Crystal	Symmetry	Case	Functional	Result	experiment
WRu3Ge4 (tungsten ruthenium germanide)	R3	-	optB88-vdW	DOS near E_F (about ±0.2 eV) 0.744 states/eV per atom	-
LaSi2 (lanthanum disilicide)	P63mc	-	DFT (PBEsol)	DOS near E_F (about ±0.2 eV) 0.555 states/eV per atom; free-carrier plasma energy averaged over all directions 4.390 eV; bare in-plane plasma frequency ω_p,ab 4.736 eV; ħω_p,c 3.598 eV; (ρλ)_avg over directions 14.64 10⁻¹⁶ Ω m²; ρλ perpendicular to the c-axis 12.68 10⁻¹⁶ Ω m²	-
intermetallic V2Ni2PtPd	Pmm2	-1% (100) biaxial strain	DFT (PBEsol)	DOS near E_F (about ±0.2 eV) 0.838 states/eV per atom; strain energy E_s 3.385 meV per atom; mean in-plane stress (negative in compression) -4.331 GPa	-
ZrAu	P4/mmm	-	hybrid DFT (HSE06)	DOS near E_F (about ±0.2 eV) 0.923 states/eV per atom; ⟨v_F⟩ 5.921 10⁵ m/s	-
MgPtSi (magnesium platinum silicide)	F-43m	-	DFT (r2SCAN)	DOS near E_F (about ±0.2 eV) 0.424 states/eV per atom; ⟨v_F⟩ 9.257 10⁵ m/s	-
rhombohedral lanthanum orthoferrite	-	-	revTPSS	DOS near E_F (about ±0.2 eV) 0.463 states/eV per atom; spin polarisation near the Fermi level -50.27 %; maximum local spin moment 3.421 μB	LaFeO3 (Pnma): ordered moment 4.4 μB (for Fe, 110 K, neutron powder diffraction)
Li2CdSn	F-43m	-	hybrid DFT (HSE06)	DOS near E_F (about ±0.2 eV) 0.051 states/eV per atom; G_VRH 25.89 GPa; modulus of elasticity (Hill average) 64.55 GPa; C11 55.55 GPa; C12 35.96 GPa; C44 48.44 GPa	-
intermetallic V2Al	I4/mmm	-	hybrid DFT (HSE06)	DOS near E_F (about ±0.2 eV) 0.492 states/eV per atom; ⟨v_F⟩ 4.589 10⁵ m/s; G_VRH 104.2 GPa; modulus of elasticity (Hill average) 258.5 GPa; C11 277.8 GPa; C12 145.9 GPa	-
quaternary Heusler MnCoNiSn	-	-	hybrid DFT (HSE06)	DOS near E_F (about ±0.2 eV) 0.164 states/eV per atom; spin polarisation near the Fermi level 50.24 %; maximum local spin moment 4.121 μB	-
Co4N (tetracobalt nitride)	Pm-3m	+2.4% (001) biaxial strain	DFT (LDA)	DOS near E_F (about ±0.2 eV) 1.461 states/eV per atom; spin polarisation near the Fermi level -75.67 %; maximum local spin moment 1.864 μB	Co4N (Pm-3m): ordered moment 1.48 μB (film, for Co, 300 K, XMCD)
intermetallic TaPtAl	I4mm	-	hybrid DFT (HSE06)	DOS near E_F (about ±0.2 eV) 0.258 states/eV per atom; ⟨v_F⟩ 4.581 10⁵ m/s; G_VRH 97.07 GPa; modulus of elasticity (Hill average) 252.7 GPa; C11 325.5 GPa; C12 160.4 GPa	-
HfPtAg2	I4/mmm	-	DFT (LDA)	DOS near E_F (about ±0.2 eV) 0.500 states/eV per atom; ⟨v_F⟩ 3.896 10⁵ m/s	-
intermetallic Nb3MoCo2	Fmm2	-	DFT (r2SCAN)	DOS near E_F (about ±0.2 eV) 0.883 states/eV per atom; free-carrier plasma energy averaged over all directions 3.263 eV; (ρλ)_avg over directions 13.82 10⁻¹⁶ Ω m²	-
Fe6TlGe	P4/mmm	-	DFT (PBEsol)	DOS near E_F (about ±0.2 eV) 0.565 states/eV per atom; spin polarisation near the Fermi level -61.77 %; G_VRH 66.38 GPa; modulus of elasticity (Hill average) 178.0 GPa; C11 246.5 GPa; C12 139.5 GPa	-
intermetallic Pt3Ni2Au	P4/mmm	pressure: 7.5 GPa	AM05	DOS near E_F (about ±0.2 eV) 1.294 states/eV per atom; spin polarisation near the Fermi level -31.88 %; maximum local spin moment 0.643 μB	-
LaAuZn2Si (lanthanum gold zinc silicide)	Imm2	using the LaAuZn2Ge cell parameters	r2SCAN-L	DOS near E_F (about ±0.2 eV) 0.361 states/eV per atom	-
intermetallic SrLa2Au	P4mm	-	HSE03	DOS near E_F (about ±0.2 eV) 1.086 states/eV per atom	-
intermetallic Li2Ga	Cmcm	uniaxial strain ε = +1% along [010]	DFT (PBEsol)	DOS near E_F (about ±0.2 eV) 0.239 states/eV per atom; strain energy E_s 0.256 meV per atom; uniaxial stress (tension positive) 0.423 GPa	-
W2Ti3C5 (tungsten titanium carbide)	P-6m2	-	DFT (r2SCAN)	DOS near E_F (about ±0.2 eV) 0.514 states/eV per atom; spin polarisation near the Fermi level 28.14 %; maximum local spin moment 0.251 μB	-
MoSi2-type Cr2Al	-	uniaxial strain ε = +1% along [100]	DFT (LDA)	DOS near E_F (about ±0.2 eV) 0.831 states/eV per atom; ⟨v_F⟩ 2.779 10⁵ m/s; strain energy E_s 1.141 meV per atom; uniaxial stress (tension positive) 3.079 GPa	-
Cu2HgPbS4 (copper mercury lead sulfide)	I-42m	-	WC	DOS near E_F (about ±0.2 eV) 0.290 states/eV per atom	-
intermetallic WMo2Pt	Ama2	using the TiMo2Pt cell parameters	DFT (r2SCAN)	DOS near E_F (about ±0.2 eV) 0.899 states/eV per atom	-
VGaO3	R-3	on the lattice of VAlO3	DFT (PBEsol)	DOS near E_F (about ±0.2 eV) 0.531 states/eV per atom; spin polarisation near the Fermi level 97.67 %; maximum local spin moment 1.512 μB	-
CGe3	P-4m2	-	OFR2	DOS near E_F (about ±0.2 eV) 0.075 states/eV per atom	-
intermetallic IrPt2Al3	Cmmm	using the IrCu2Al3 cell parameters	hybrid DFT (HSE06)	DOS near E_F (about ±0.2 eV) 0.332 states/eV per atom	-
Zr3VIn2C2 (zirconium vanadium indium carbide)	P3m1	-	optB86b-vdW	DOS near E_F (about ±0.2 eV) 0.409 states/eV per atom	-
intermetallic SrNb2Au2	I4/mmm	-	vdW-DF3-opt2	DOS near E_F (about ±0.2 eV) 1.046 states/eV per atom	-
CaPtGa6	P4/mmm	-	DFT (r2SCAN)	DOS near E_F (about ±0.2 eV) 0.270 states/eV per atom	-
Lu2ZrInO (lutetium zirconium indium oxide)	P4/mmm	-	AM05	DOS near E_F (about ±0.2 eV) 0.645 states/eV per atom	-
C15 LaIr2	-	using the NdIr2 cell parameters	PBEsol+SOC	DOS near E_F (about ±0.2 eV) 0.654 states/eV per atom	-
intermetallic RhAg4	I4/m	uniaxial strain ε = -2.4% along [001]	BLYP	DOS near E_F (about ±0.2 eV) 0.499 states/eV per atom; strain energy E_s 1.151 meV per atom; uniaxial stress (tension positive) -0.820 GPa	-
Sc4AlGaN2 (scandium aluminum gallium nitride)	P-6m2	-	DFT (PBEsol)	DOS near E_F (about ±0.2 eV) 0.553 states/eV per atom; G_VRH 79.70 GPa; modulus of elasticity (Hill average) 193.9 GPa; C11 224.4 GPa; C12 63.84 GPa; C13 55.34 GPa	-